1. Rb₂CuFeO₄ (#82): DFT-PBE total magnetic moment per atom 0.38 μB/atom
2. IrTeCl (#31): r2SCAN+D4 theoretical density 8.57 g/cm³
3. Na₂MnH₂O (#160): hybrid DFT (HSE06) calculated minimum direct band gap 3.68 eV
4. Y2Ni2In (Immm): DFT (r2SCAN) B0 91 GPa
5. Ba₂MnPuO₆ (#225): r2SCAN+U B0 115 GPa
6. NaTaSe₂ (#194): DFT (r2SCAN) ΔE vs. competing phases -5 meV atom⁻¹
7. LaMgAl (#189): DFT (r2SCAN) volume per atom 26.9 A^3/atom
8. PbB₂₆O₄₀ (#5): hybrid DFT (HSE06) calculated band gap 4.81 eV
9. KHg₂Tl (#194): DFT (r2SCAN) volume per atom 31.0 A^3/atom
10. ZnGaON (#156): DFT (r2SCAN) total magnetic moment per atom 0.00 μB/atom
11. Cs₅Zr₂Br₂F₁₁ (#139): DFT (r2SCAN) volume per atom 26.8 A^3/atom
12. strontium yttrium niobate (#107): DFT (r2SCAN) calculated band gap 3.50 eV; vs experimental value: Sr2YNbO6 (P21/c): band gap 3.9 eV (powder, diffuse reflectance)